First-principles data

SOGGA11 gives BaRhCu2 (space group R3m) a ΔHf of -0.14 eV/atom.
mBEEF predicts that Ta2NbW3C4 (space group Pm, No. 6) (remark: doubtful: it includes the strain energy of another functional's geometry) has a ΔHf of -0.26 eV/atom.
MACE-MPA-0 (machine-learned potential) predicts that HfNi2P2 (space group I4/mmm, No. 139) has a ΔHf of -0.78 eV/atom.
HSE06 hybrid DFT gives BaPd2P4 (space group I4/mmm, No. 139) a ΔHf of -0.80 eV/atom.
DFT-LDA predicts that Au2ZnGeS4 (space group I-4, No. 82) has a ΔHf of -0.32 eV/atom.
r2SCAN meta-GGA gives Ta3NbAs4O4 (space group P1, No. 1) a ΔHf of -1.40 eV/atom.
GGA-PBEsol predicts that In3AlP3As (space group Cm) has a ΔHf of -0.28 eV/atom.
In experiments on CaTaN2 (R-3m), the formation enthalpy is -643.7 kJ/mol (powder, high-temperature oxide melt drop solution calorimetry). PET-OMat-S (machine-learned potential) gives CaTaN2 (space group R-3m, No. 166) a ΔHf of -1.30 eV/atom.
GGA-PBEsol predicts that LaSrPdAg (space group Amm2, No. 38) has a ΔHf of -0.42 eV/atom.
DFT-LDA predicts that In2GaBAs4 (space group Pmm2) has a ΔHf of -0.02 eV/atom.
PET-OMAD-S (machine-learned potential) gives HgSiN2 (space group I-42d, No. 122) a ΔHf of -0.37 eV/atom.
DFT-LDA gives Ba2Pt2RhAuB4 (space group C222) a ΔHf of -0.24 eV/atom.
GGA-PBEsol predicts that Mg4IrPtIn2 (space group P-6m2, No. 187) has a ΔHf of -0.42 eV/atom.
r2SCAN meta-GGA gives ZrV2O4 (space group Imma, No. 74) a ΔHf of -2.86 eV/atom.
PET-OMat-S (machine-learned potential) predicts that MgPb2S2Se (space group Immm, No. 71) has a ΔHf of -0.76 eV/atom.
In the lab, B6Si (phase not stated) shows a formation enthalpy of -117 kJ/mol, or -0.173 eV/atom. vdW-DF-C09 gives B6Si (space group R-3m, No. 166) a ΔHf of 0.07 eV/atom.
r2SCAN meta-GGA predicts that CaPdZnGa (space group R3m) has a ΔHf of -0.57 eV/atom.
DFT-LDA predicts that CdMg2Zn2S2Te3 (space group Cm, No. 8) (remark: doubtful: it includes the strain energy of another functional's geometry) has a ΔHf of -0.71 eV/atom.
DFT-LDA gives VIr5 (space group Cmmm, No. 65) (remark: doubtful: it includes the strain energy of another functional's geometry) a ΔHf of -0.32 eV/atom.
MACE-MPA-0 (machine-learned potential) gives Zr2MoAu (space group P4/mmm, No. 123) a ΔHf of -0.32 eV/atom.
TM gives Y3Ir2CuAl3 (space group P-62m, No. 189) (remark: doubtful: it includes the strain energy of another functional's geometry) a ΔHf of -0.67 eV/atom.
HSE06 hybrid DFT predicts that ZrNb (space group P4/nmm, No. 129) has a ΔHf of 0.07 eV/atom.
HSE06 hybrid DFT gives SrHgC2O6 (space group R-3, No. 148) a ΔHf of -1.68 eV/atom.
r2SCAN meta-GGA gives La2Zn2AlGa (space group Cm) a ΔHf of -0.54 eV/atom.